First-principles data

cubic La2MgCa (Fm-3m) | BLYP | atomic volume 35.7 A^3/atom
monoclinic Bi3SbSeTe5 (Cm) | r2SCAN+D4 | atomic volume 33.9 A^3/atom
L12 Ir3Ti (Pm-3m), under biaxial strain of +2% in the (111) plane | MS2 | atomic volume 14.5 A^3/atom [expt.: unstrained Ir3Ti (Pm-3m): volume = 14.21 Å³/atom (diffraction)]
tetragonal Ru2MgB2 (P4/mbm) | MACE-MPA-0 (machine-learned potential) | atomic volume 10.3 A^3/atom
tetragonal Zr2Si2SeS (P4mm) | DFT-PBEsol | atomic volume 17.4 A^3/atom
orthorhombic Sc3As2S (Immm), under biaxial strain of -1% in the (100) plane | DFT-r2SCAN | atomic volume 19.3 A^3/atom
cubic ZnBa2SeO6 (Fm-3m), under biaxial strain of +2.4% in the (001) plane | DFT-PBEsol | atomic volume 12.7 A^3/atom
tetragonal Al4Ir5Ge (P4/mmm), uniaxially strained by -1% along [110] | MACE-MPA-0 (machine-learned potential) | atomic volume 13.9 A^3/atom
monoclinic Al5N2PSbAs (Cm) | DFT-HSE06 | atomic volume 16.5 A^3/atom
BaYCu2Ge2 (P-3m1) | DFT (LDA) | atomic volume 20.8 A^3/atom
TiHg2Cu3 (P-3m1) | DFT-HSE06 | atomic volume 15.5 A^3/atom
LuOsSi3 (I4mm) | optPBE-vdW | atomic volume 17.3 A^3/atom
rhombohedral ScAg2NaCl6 (R-3), uniaxially strained by -2% along [1-100] | DFT-HSE06 | atomic volume 24.5 A^3/atom
monoclinic NiCoZr2 (P21/m), P = 12 GPa | EAM (force field) (remark: doubtful: it relaxed to a cell whose proportions differ from the given one's by over 8%) | atomic volume 14.8 A^3/atom
monoclinic In4As2NP (Cm), uniaxially strained by +1% along [001] | HISS+SOC | atomic volume 23.6 A^3/atom
trigonal Al2Ca2S2Se3 (P-3m1) | rVV10 | atomic volume 25.3 A^3/atom
monoclinic WScCa2O6 (C2/m) | BEEF-vdW | atomic volume 12.6 A^3/atom
orthorhombic In2NP (Pmm2) | optB86b-vdW | atomic volume 20.3 A^3/atom
ZrCoZn (Cmcm), +0.8% uniaxial strain along [001] | DFT (LDA) | atomic volume 14.5 A^3/atom
CsRb3O4 (C2) | DFT (LDA) | atomic volume 21.5 A^3/atom
rhombohedral MgSrC2O6 (R-3), under biaxial strain of +1% in the (0001) plane | r2SCAN+D3(BJ) | atomic volume 11.4 A^3/atom
3R-CuYO2, under biaxial strain of +2.4% in the (0001) plane | WC | atomic volume 15.7 A^3/atom
trigonal Mg2BaN2 (P-3m1) | DFT-PBEsol | atomic volume 15.5 A^3/atom
Ir2CuZn5 (I4/mmm) | DFT-r2SCAN | atomic volume 13.3 A^3/atom
rhombohedral graphite (C) (R-3m), +1% uniaxial strain along [11-20] | DFT (LDA) | atomic volume 8.7 A^3/atom [expt.: unstrained C (R-3m): volume = 8.74 Å³/atom (diffraction)]
orthorhombic CuCd2Ti6 (Fmmm) | r2SCAN+SOC | atomic volume 17.1 A^3/atom
tetragonal In3Fe (P42/mnm) | PET-OMat-S (machine-learned potential) | atomic volume 21.2 A^3/atom
rhombohedral CdPb3Se2Te2 (R3m) | PET-MAD-S 1.6 (machine-learned potential) | atomic volume 30.5 A^3/atom
cubic InIrFeHf (F-43m), under biaxial strain of +2.4% in the (110) plane | OFR2 | atomic volume 16.1 A^3/atom
tetragonal In3MgBa (I-4m2), under biaxial strain of -1% in the (001) plane | r2SCAN-L | atomic volume 29.3 A^3/atom
trigonal RhCuS2 (P-3m1) | rMS-RPBEl | atomic volume 15.2 A^3/atom
orthorhombic GaInAuTi (Pmmm) | DFT-PBEsol | atomic volume 17.2 A^3/atom